First-principles data

Within DFT-PBEsol, the (100) surface of CeRu2Si2 in I4/mmm (6.2 Å film) is found to have an average nearest-neighbor distance ⟨d$_{NN}$⟩ of 2.500 angstrom, a separation of the film's two opposite outermost atomic planes of 4.150 angstrom and a shortest interatomic distance of 2.313 angstrom.
Within DFT-PBEsol, the (001) facet of cubic Ti in Fm-3m (film thickness 16.2 Å) is found to have an electronic DOS in a window of about ±0.2 eV centered on the Fermi energy of 1.928 states/eV per atom.
Within DFT-PBEsol, orthorhombic Y$_3$ScIn$_2$N$_6$ in Pmmm is found to have a compression modulus of 173 GPa.
An ultrathin sheet of HfSeTe (+2% in-plane biaxial strain) was studied in DFT-PBEsol, where its lattice constant a equals 3.867 angstrom and its separation of the outermost nuclei along the surface normal equals 3.278 angstrom.
The (010) facet of orthorhombic TiTaAl$_4$ in Amm2 (film thickness 5.8 Å) was studied in DFT-r2SCAN, where its electronic DOS in a window of about ±0.2 eV centered on the Fermi energy equals 0.536 states/eV per atom.
Within SevenNet-0 (machine-learned potential), the (010) surface of Mg5ZnO6 in Cmmm (12.7 Å film) is found to have a γ$_{surf}$ of 0.84 J m⁻².
Within PBE+D3(BJ), monoclinic Sb$_2$STe$_2$ in C2/m (remark: doubtful: it relaxed to a cell whose proportions differ from the given one's by over 8%) is found to have an electronic DOS in a window of about ±0.4 eV centered on the Fermi energy of 0.113 states/eV per atom.
N substituting for O (site 6 of 6) in Hf3ZrO8 in Pmm2 (1 in 16) was studied in HSE06@PBE, where its calculated maximum gap around the Fermi energy equals 3.274 eV, its calculated ε(lowest unoccupied) − ε(highest occupied) equals 1.656 eV, its cell spin magnetic moment equals 1 μ_B and its highest spin magnetic moment among all atomic sites equals 0.227 μ_B.
A (001)-oriented film of HfPdSi (film thickness ~11 Å) was studied in DFT (LDA), where its calculated E$_{gap}$ equals 0.00 eV.
A neutral tantalum interstitial in orthorhombic TiTaC in Imma (supercell of 24 atoms) was studied in DFT (LDA), where its electronic DOS in a window of about ±0.4 eV centered on the Fermi energy equals 0.568 states/eV per atom.
Within SevenNet-l3i5 (machine-learned potential), a neutral tin interstitial in monoclinic SnGe$_3$Si$_2$N$_8$ in C2 (28 atoms per supercell, pure elements as reference) is found to have an E$_f$ of 6.19 eV.
Within HSE06@PBE, the (010) facet of orthorhombic YNbO$_4$ in Imm2 (film thickness 9.9 Å) is found to have an electron affinity (EA) of 2.71 eV.
monoclinic Sc$_2$TaNbO$_8$ in C2 was studied in DFT-PBE, where its hole eff. mass (directional harmonic avg.) equals 2.256 m_0, its Voigt–Reuss–Hill shear modulus equals 54.00 GPa, its Young's modulus E in the Hill approximation equals 144.6 GPa, its highest zone-center phonon frequency of the computed cell equals 788.2 cm-1, its enthalpy of mixing ΔH$_{mix}$ from the C2/c end members ScTaO$_4$ and ScNbO$_4$ equals 0.371 meV atom⁻¹ and its Poisson's ratio (Voigt–Reuss–Hill average) equals 0.339.
Within PBE+D3(BJ), tetragonal SnF$_4$ in I4/mmm is found to have a V/N of 13.9 Å³/atom. Experimentally, it has a volume of 13.01 Å³/atom (diffraction).
The (010) facet of karrooite (MgTi$_2$O$_5$) in Cmcm (film thickness 9.8 Å) was studied in DFT-PBE, where its valence band maximum below the vacuum level equals 7.60 eV.
Within DFT-PBEsol, indium-site lead in InAs (6.25% Pb-doped) is found to have a lattice constant a of 6.120 angstrom, a ⟨d$_{NN}$⟩ (dopant site, 4-fold coordination) of 2.774 angstrom and a relative change in mean atomic volume of 1.415 %.
The (11-20) facet of beta-KBiS$_2$ (film thickness 8.3 Å) was studied in DFT-PBE, where its γ$_{surf}$ equals 0.27 J m⁻².
A neutral aluminum-on-phosphorus antisite defect in monoclinic InAl$_3$PAs$_3$ in Pm (supercell of 32 atoms) was studied in DFT (LDA) (remark: doubtful: the moment doesn't fit the electron count, so bands are partly filled on this k-mesh), where its cell spin magnetic moment equals 1.877 μ_B and its highest spin magnetic moment among all atomic sites equals 0.589 μ_B.
Within DFT-PBEsol, CdCuSe2 in R3m is found to have a lattice constant a of 4.019 angstrom and a length of lattice vector c of 20.22 angstrom.
A neutral Au-on-Ni antisite (next to 1 Au, 3 Cu, 6 Ni and 4 Sn) in Ni4AuCuSn2 in R-3m (32-atom cell, from the pure elements) was studied in DFT-r2SCAN, where its E$_f$ equals 0.74 eV.
Within DFT-r2SCAN, PtCoO$_2$ delafossite is found to have an electronic DOS in a window of about ±0.4 eV centered on the Fermi energy of 0.195 states/eV per atom.
The (100) facet of monoclinic Nb$_2$AlN$_3$ in C2/m (film thickness 9.3 Å) was studied in PET-OMat-S (machine-learned potential), where its γ$_{surf}$ equals 2.35 J m⁻².
An ultrathin sheet of trigonal YBr in P-3m1 (1-layer) was studied in r²SCAN+D3(BJ), where its work function equals 4.52 eV.
The (110) surface of rock-salt TiN in Fm-3m (4.5 Å film) was studied in DFT-PBEsol (remark: doubtful: the k-mesh, or the interpolation on it, may be too coarse), where its electronic DOS in a window of about ±0.2 eV centered on the Fermi energy equals 0.557 states/eV per atom.